Simulation summary

alpha-Sn, biaxially strained by -1.2% in the (001) plane
functional: HSE06
theoretical band gap: 0.00 eV
experimental value: unstrained Sn (Fd-3m): band gap 0 eV (at an unstated temperature)

FePt₃B₂ [No. 42]
functional: r2SCAN
formation energy from the elements: -0.01 eV per atom

NaAgF₂ [No. 11], ε = +2% along [100], all other strain components zero
functional: PBEsol
min. optical phonon freq. at Γ (imag. as negative): 55.26 cm-1

AsNO [No. 9], constrained to the PNO lattice
functional: HSE06
theoretical minimum vertical band gap: 5.251 eV

Sr₂CoCu [No. 160]
functional: PBEsol
density: 4.382 g cm⁻³
avg. NN distance rNN: 2.718 angstrom
lattice parameter a: 4.089 angstrom
cell length c: 23.38 angstrom
⟨dNN⟩ (Co site, 3-fold coordination): 2.361 angstrom

Sc3Ni2Zn [P4/mmm], -2.4% biaxial strain in the (100) plane
functional: r2SCAN
remark: without LO-TO splitting
highest Γ-point phonon frequency: 287 cm-1

MgGe₂O₅ [No. 63]
functional: SevenNet-l3i5 (machine-learned potential)
Voigt–Reuss–Hill shear modulus: 72.95 GPa
polycrystalline Young's modulus (Hill): 189.8 GPa
VRH Poisson's ratio: 0.301
longitudinal sound velocity vl (polycrystalline): 7.395 km/s
vt (polycrystal): 3.947 km/s
Debye characteristic temperature from elastic data: 589.1 K

SbB₃P₂As₂ [No. 156]
functional: rMS-RPBEl
formation energy from the elements: -0.13 eV per atom

In₄NAs₃ [No. 38]
functional: r2SCAN
volume: 24.8 Å3/atom

CdZnSi2As4 [I-4]
functional: PBE0
volume: 22.8 Å3/atom

AlZn₃ [No. 221], constrained to the AlPd₃ lattice
functional: r2SCAN
remark: without LO-TO splitting
highest Γ-point phonon frequency: 257 cm-1

Rb2NbMnF6 [Fm-3m]
functional: SCAN+rVV10
highest spin moment of any atom: 4.557 Bohr magnetons